Simulation summary

HSEsol predicts that Al2 Se4 Sr1 in I422 has a theoretical band gap Eg of 3.99 eV. r2SCANh gives CaN2 in I4/mmm a theoretical band gap Eg of 0.74 eV. PBE gives MnP-type WP in Pnma a theoretical band gap Eg of 0.00 eV. Experiment gives WP (Pnma) a band gap of 0 eV (a metal, no gap). HSEsol predicts that K2SrBr4 in I-42d has a theoretical band gap Eg of 5.39 eV. r2SCAN predicts that Gd2O2Se (gadolinium oxyselenide) in P-3m1 has a theoretical band gap Eg of 2.46 eV. Measurements on it find a band gap of 3.6 eV (powder). r2SCAN+U+rVV10 predicts that Cr1 Cs2 F4 in P2_1/c has a theoretical band gap Eg of 3.27 eV. HSEsol predicts that K2 Li1 P2 Y1 in Ibam has a theoretical band gap Eg of 1.93 eV. r2SCAN gives Ir1 Ni1 Sr1 in Imma a theoretical band gap Eg of 0.00 eV. rev-vdW-DF2 gives Na2Mg2BiSb in P4mm a theoretical band gap Eg of 0.61 eV. HSE06 gives Fe4 P12 Pa1 in Im-3 a theoretical band gap Eg of 1.12 eV. r2SCAN+D4 gives Br7 N1 P2 in Amm2 a theoretical band gap Eg of 2.23 eV. r2SCAN predicts that Ba2 Cu1 Ga1 Mn2 P4 in P-4m2 has a theoretical band gap Eg of 0.00 eV. HSE06 predicts that Hf1 Mg2 Se4 in Fd-3m has a theoretical band gap Eg of 3.07 eV. HSE06 predicts that NaTl3Se4 in P4/mcc has a theoretical band gap Eg of 1.55 eV. r2SCAN+rVV10 gives C1 Cl2 Zr2 in P-3m1 (spin polarization neglected) a theoretical band gap Eg of 0.00 eV. r2SCAN predicts that Ir2 Ni1 Ta1 in Ama2 has a theoretical band gap Eg of 0.00 eV.